Simulation summary

Compound	Space group	Method	Volume [A^3/atom]	experimental value
GaAlO3	R-3	MACE-MPA-0 (machine-learned potential)	9.3	-
fcc platinum	-	DFT-PBEsol	15.0	volume 15.09 Å³/atom (diffraction)